Calculated properties

[r²SCAN+rVV10] BeZnTe2 [Pna2_1], (010) surface plane: IP = 5.5 eV
[a learned potential, on slabs that it relaxed and DFT didn't] PdKRbTeO5 [Pmmn]: ⟨γ⟩_Wulff (MLIP-relaxed slabs, not DFT-relaxed) = 0.68 J m-2, relative area of the predominant {hkl} family on the equilibrium crystal shape (ECS), from MLIP-optimized slabs without DFT reoptimization = 41 %, Wulff shape flatness (MLIP-relaxed slabs, no DFT relaxation) = 1.33, equilibrium morphology elongation (slabs optimised with an ML potential, not with DFT) = 1.95, Wulff shape sphericity (MLIP-relaxed slabs, no DFT relaxation) = 0.83
[DFT-PBEsol] Al2VTi [I4/mmm], (111) surface plane: vacuum work function = 4.1 eV
[r²SCAN+rVV10] Pa3KO8 [R-3m]: incompressibility = 117 GPa
[r²SCAN+rVV10] Eu4As2O [I4/mmm]: volume per atom = 25 A^3/atom [expt.: volume 26.57 Å³/atom (diffraction)]
[DFT (r2SCAN)] ZrLu2N3 [P6_3/mmc], (10-10) surface plane: vacuum work function = 3.0 eV
[DFT (r2SCAN)] hexagonal Al2BaO4 [P6_3]: volume per atom = 15 A^3/atom [expt.: volume 14.95 Å³/atom (diffraction)]
[DFT (r2SCAN)] Gd3Ni2B2N3 [I4/mmm]: calculated density = 8.73 g cm⁻³, formation energy with respect to competing phases = -3 meV/atom, E_coh = 6.09 eV atom⁻¹, density of states at the Fermi level = 0.28 per eV per atom